Crystal; Space group; Theory; Average volume per atom [Å³/atom]; observed
Sn2MoO6; P42/mnm; DFT-HSE06; 11.8; -
sinhalite (MgAlBO4); -; DFT-HSE06; 8.6; volume = 8.66 Å³/atom (diffraction)
Ag2SnTeS2; Cmc2_1; HSE06+D3; 26.1; -
TlSnS3; P-1; DFT-r2SCAN; 27.6; -
HfRhGe; Pnma; DFT-r2SCAN; 16.3; -
Cu2GaTe3; Cc; r2SCAN+rVV10; 26.1; -
KPN2; I-42d; r2SCAN+rVV10; 12.3; -
Cu24P7NSe16S16; Cm; HSEsol; 18.1; -
Ga2TeSe2; Cc; DFT-r2SCAN; 27.3; Ga2TeSe2 (I41md): volume = 28.26 Å³/atom (diffraction)
HfAu3; Pmmn; r2SCAN+rVV10; 17.7; -
LaIr2O6; P-31m; DFT-r2SCAN; 13.6; -
Sr2Ca3Pb3; P6_3/mcm; DFT-r2SCAN; 36.2; -